Calculated properties

Calculations on SrF2 in P42/mnm with GGA-PBEsol yield an average volume per atom of 19.1 A^3/atom. Experimentally, SrF2 (Fm-3m) has a volume of 15.54 Å³/atom (diffraction).
With MACE-MPA-0 (machine-learned potential), we obtain for Cd3IrAu2 in P4/mmm (remark: doubtful: it relaxed to a cell whose proportions differ from the given one's by over 8%; without LO-TO splitting) an ω_max(Γ) of 149 cm⁻¹.
Calculations on Ag3NbO4 in Imm2 (using the In3NbO4 cell parameters) with GGA-PBEsol yield an average nearest-neighbour interatomic distance of 2.019 Å and a mean first-shell distance at the Ag site of 2.382 Å.
Calculations on Zn2CdHgS3Se in Pm (biaxial ε∥ = -2.4%, (001) plane) with PET-OMAD-S (machine-learned potential) yield a strain energy Es of 7.953 meV/atom and an average in-plane normal stress (+ tensile, − compressive) of -2.364 GPa.